formula  symmetry  case  experimental value  functional  remark  calculated smallest valence-to-conduction band gap at the same k-point [eV]
InTlS2-III  -  -  InTlS2 (layered, C2/c): smallest direct gap 2.58 eV (10 K, absorption and reflection spectroscopy)  LDA (VWN)  -  1.053
BeBrCl  Ima2  +2% uniaxial strain along [001], other dimensions held  -  HSE06@PBE  -  7.031
ordered Hf0.5Zr0.5S2  P-3m1  on the lattice of HfTiS4  -  HSE06 hybrid DFT  -  2.133
Ga2Al3PSb4  R3m  +1% biaxial strain in the (0001) plane  -  revTPSS  -  0.148
Ge2Bi2STe4  Cm  -  -  HSE06@PBE  -  0.442
ScAl3O6  R3  -  -  BLYP  -  5.127
Na3As  Fm-3m  -  -  HSE06@PBE  -  0.850
YScAl2O6  R3  -  -  GGA-PBE  -  4.530
beta-Ge3N4  P63/m  -1% biaxial strain in the (0001) plane  -  revTPSS  -  2.014
Ba2ZrPbO6  Fm-3m  -  -  HSE06@PBE  -  3.677
Pb2SnTiO6  P4mm  -  -  GGA-PBE  -  2.088
BaPbZr2O6  Pmm2  -  -  PBE+SOC  -  3.480
ordered W0.5Mo0.5SSe  P-6m2  -0.5% uniaxial strain along [1-100]  W0.5Mo0.5SSe (alloy, P63/mmc): optical gap 1.74 eV (nanostructure, UV-Vis absorbance)  HSE06@PBE  -  1.125
BaSrTi2O6  P4/mmm  -0.5% uniaxial strain along [001]  BaSrTi2O6 (alloy, Pm-3m): smallest direct gap 3.96 eV (film, optical transmittance)  PBE0  -  4.232
ordered Ga2Se1.5Te1.5  -  isolated sheet, on the lattice of Sb4Se3Te3  -  HSE06 hybrid DFT  doubtful: a control may not isolate what it is meant to, or may not be quite as described  0.946
ordered CdS0.75Se0.25  P3m1  at 4 GPa  -  DFT-LDA  -  0.720
In3Se2S  -  isolated sheet  -  GGA-PBE  -  1.552
GaAlAs2  P3m1  -  -  GW (G₀W₀@LDA)  -  1.032
Ga3P2As  P3m1  -  -  DFT-LDA  -  1.266
CsLaS2  R-3m  +3% shear strain between [0001] and [1-100]  -  GGA-PBE  -  2.655
SnS2  Fd-3m  -0.5% biaxial strain in the (001) plane  unstrained SnS2 (CdI2 type, P-3m1): smallest direct gap 2.88 eV (single crystal, forbidden direct transitions, optical absorption)  HSE06@PBE  -  2.074
BiBr3  P6322  -4.5% biaxial strain in the (0001) plane, other dimensions held  -  GLLB-SC  -  3.628
chalcopyrite MgSiN2  I-42d  -0.8% uniaxial strain along [001]  MgSiN2 (Pna21): smallest direct gap 6.35 eV (film, optical transmittance)  GGA-PBE  -  3.699
Ge2SiN4  Cc  +2.4% biaxial strain in the (001) plane  -  HSE06@PBE  -  3.652
BiSb3Sn4O14  R-3m  -  -  HSE06@PBE  -  3.250
WO3  Pm-3m  -1.6% uniaxial strain along [001]  unstrained WO3 (P21/c): smallest direct gap 3.5 eV (direct optical gap, photoelectrochemical)  PBE0@PBE  -  3.830
ordered Sn0.25Ge0.75O2  C2/m  +0.5% uniaxial strain along [001]  -  r2SCAN+rVV10  doubtful: the cell may not be fully relaxed  2.251
GaS  R-3m  -3% uniaxial strain along [1-100]  GaS (3-layer polytype, R-3m): band gap 2.55 eV (film, room-temperature photoluminescence)  DFT-LDA  -  1.854
gamma-CuI  F-43m  -  band gap 3.0 eV (approximate)  PBE+U  -  2.120
Ge2BiSb3Te8  Cm  -  -  HSE06@PBE  doubtful: the step to a band edge, which was taken from another method's bands, may not hold here  0.355
ordered GeS0.5Se0.5  P21/m  -  GeS0.5Se0.5 (alloy, Pnma): smallest direct gap 1.38 eV (polarised absorption and photoreflectance)  GGA-PBEsol  -  1.024
ordered W0.5Mo0.5S2  Cm  -2.4% biaxial strain in the (100) plane  unstrained W0.5Mo0.5S2 (alloy, P63/mmc): smallest direct gap 1.86 eV (300 K, A exciton transition energy, exciton binding not added)  r2SCAN+D3(BJ)  -  1.524